CO (space group P2_13) | vdW-DF-C09 | volume: 17.3 Å³ per atom
ordered Mg0.5Zn0.5S (space group Cm) | optB88-vdW | volume: 21.5 Å³ per atom
VRu2Zn (space group P4/mmm), uniaxially strained by -1.5% along [110] | DFT-HSE06 | volume: 13.2 Å³ per atom
MgV2O6 (space group C2/m), (001) biaxial strain, ε = -1.6% | DFT-PBEsol (remark: doubtful: this method may have relaxed the cell to another structure than the given one) | volume: 12.9 Å³ per atom [experiment: unstrained MgV2O6 (C2/m): volume = 11.28 Å³/atom (diffraction)]
Mo3Ru (space group P4/mmm) | HSE12s+SOC | volume: 14.9 Å³ per atom
NaBiTe2 (space group R-3m) | DFT-r2SCAN | volume: 33.0 Å³ per atom
In3Al4P4As3 (space group R3m), under an applied pressure of 3 GPa | DFT-r2SCAN | volume: 22.9 Å³ per atom
InAl3AsSb3 (space group P3m1) | DFT (LDA) | volume: 27.9 Å³ per atom
PbSnSeTe (space group Amm2), (010) biaxial strain, ε = +2% | rev-vdW-DF2 | volume: 31.0 Å³ per atom
Zn3TeS2 (space group I2_12_12_1), (001) biaxial strain, ε = +2% | DFT-PBEsol | volume: 20.1 Å³ per atom
Ba10CaLa (space group I4/mmm), (100) biaxial strain, ε = +1% | DFT-HSE06 | volume: 63.3 Å³ per atom
ScZnAlO4 (space group R3m), uniaxially strained by -1.2% along [0001] | DFT (LDA) | volume: 10.4 Å³ per atom